Q: What does a calculation of effective masses (r2SCAN on HSE06's structure, without spin-orbit coupling) give for tetragonal In₂AlP₃ (I-4m2, tetragonal)?
A: The distance from the electrons' edge to the other spin's is 0.00 eV, the electrons' distance to the next band at their edge is 0.43 eV, the holes' least distance to the next band, among the states near their edge is 0.00 eV, the hole mass in the lightest direction is 0.42 mₑ, the hole mass in the heaviest direction is 0.56 mₑ and the distance from the holes' edge to the other spin's is 0.00 eV.

Task: estimate the PBEsol, harmonic result for orthorhombic NiPd₂Te₂ (Ibam, orthorhombic) (element: Te).
Answer: lowest optical phonon at Γ (negative if imaginary) by PBEsol 71 cm⁻¹, highest phonon at Γ without the LO shift by PBEsol 275 cm⁻¹, lowest phonon among the waves that double the cell (negative if imaginary) by PBEsol 41 cm⁻¹, most imaginary phonon (negative, or 0 if there is none) by PBEsol 0 cm⁻¹, top of the phonon spectrum by PBEsol 275 cm⁻¹ and mean phonon frequency by PBEsol 130 cm⁻¹

Q: What does Boltzmann equation in r2SCAN+rVV10, with Ca's mass set to 87.6 give for Ca3(BO3)P (P63/mmc) (temperature: 300, mass of: Ca, mass: 87.6)?
A: The share of the lattice thermal conductivity that is tunnelling between modes at 300 K by the Boltzmann equation in r2SCAN, with one element's mass changed is 7.22 %, the share of the heat-carrying phonons' scattering that is by four-phonon collisions at 300 K by the Boltzmann equation in r2SCAN, with one element's mass changed is 7.9 %, the free path beyond which half of the heat is carried at 300 K by the Boltzmann equation in r2SCAN, with one element's mass changed is 29.8 nm, the lattice thermal conductivity along a at 300 K by the Boltzmann equation in r2SCAN, with one element's mass changed is 2.71 W/(m K), the lattice thermal conductivity along b at 300 K by the Boltzmann equation in r2SCAN, with one element's mass changed is 2.71 W/(m K) and the lattice thermal conductivity along c at 300 K by the Boltzmann equation in r2SCAN, with one element's mass changed is 3.29 W/(m K).

In the lab, NaAl6Sb7Te8Cl24 (triclinic, low-temperature) shows a density of 3.5 g/cm³ (123 K, calculated from X-ray cell).
Q: What does r2SCAN+rVV10 give for triclinic NaAl₆Sb₇Te₈Cl₂₄ (P1, triclinic)?
A: The density is 3.51 g/cm³, the energy above competing phases is 4 meV/atom and the cohesive energy is 3.32 eV/atom.

Task: estimate the r²SCAN result for monoclinic Ag₂HgSiTe₂Se₂ (C2, monoclinic).
Answer: electron-phonon coupling λ with 0.05 holes per atom in r2SCAN 0.491, logarithmic mean energy of the phonons that couple with 0.05 holes per atom in r2SCAN 4.3 meV, superconducting temperature by anisotropic theory with 0.05 holes per atom in r2SCAN 0.5 K and superconducting temperature with 0.05 holes per atom in r2SCAN 0.4 K

Task: estimate the r²SCAN result for tetragonal ZnBeGe₂N₄ (I-4, tetragonal).
Answer: density 5.59 g/cm³, energy above competing phases 38 meV/atom and cohesive energy 4.54 eV/atom

Task: estimate the r²SCAN result for tetragonal YPd₇As₂ (I4/mmm, tetragonal).
Answer: volume 16.9 Å³ per atom

Q: What does r2SCAN, from the optical spectrum give for ThCr2Si2-type PrNi₂As₂?
A: The plasma energy of the free electrons is 4.45 eV.

Task: estimate the r2SCANh result for orthorhombic Ti₃W₂O₁₂ (Pbcn, orthorhombic).
Answer: net magnetic moment 0.00 μB per atom

Q: What does r2SCAN+rVV10 give for KPd2In3 (P6/mmm)?
A: The density is 6.73 g/cm³, the energy above competing phases is 82 meV/atom, the cohesive energy is 3.34 eV/atom and the states at Fermi level is 0.26 per eV per atom.

Task: estimate the r2SCAN+rVV10 result for CdZn4Se5 (I-4m2).
Answer: lattice thermal conductivity along a at 300 K by the Boltzmann equation in r2SCAN 8.13 W/(m K), lattice thermal conductivity along b at 300 K by the Boltzmann equation in r2SCAN 8.13 W/(m K), lattice thermal conductivity along c at 300 K by the Boltzmann equation in r2SCAN 5.03 W/(m K), free path beyond which half of the heat is carried at 300 K by the Boltzmann equation in r2SCAN 78.9 nm, mean lattice thermal conductivity with one isotope of each element at 300 K by the Boltzmann equation in r2SCAN 7.30 W/(m K) and share of the heat-carrying phonons' scattering that is by four-phonon collisions at 300 K by the Boltzmann equation in r2SCAN 19.6 %

Task: estimate the r2SCAN, from the optical spectrum result for hexagonal ThNiAl (P-62m, hexagonal).
Answer: plasma energy of the free electrons 2.76 eV

Experimentally, FeIn2S4 (alloy, Fd-3m) has a band gap of 1.38 eV (300 K, optical transmission).
Task: estimate the HSE result for trigonal iron diindium tetrasulfide (P-3m1, trigonal).
Answer: theoretical least direct gap 1.80 eV

Q: What does GGA-PBEsol give for cubic antiperovskite Sr₃BiN (temperature: 300)?
A: The lattice thermal conductivity along c at 300 K by the Boltzmann equation in PBEsol is 2.92 W/(m K).

Task: estimate the PBEsol with the coupling to phonons, with spin-orbit coupling result for rhombohedral TiTa₂Nb₂ (R-3m, rhombohedral).
Answer: Sommerfeld coefficient γ, with spin-orbit coupling 36.76 mJ/(mol K²)

Q: What does G0W0@r2SCAN give for hexagonal YPt₂In (P6₃/mmc, hexagonal)?
A: The lifetime of electrons at 2 eV by G0W0 is 7.4 fs, the inelastic mean free path of electrons at 2 eV by G0W0 is 3.5 nm, the inelastic mean free path of electrons at 5 eV by G0W0 is 1.0 nm, the lifetime of holes at 2 eV by G0W0 is 8.6 fs and the inelastic mean free path of holes at 2 eV by G0W0 is 1.8 nm.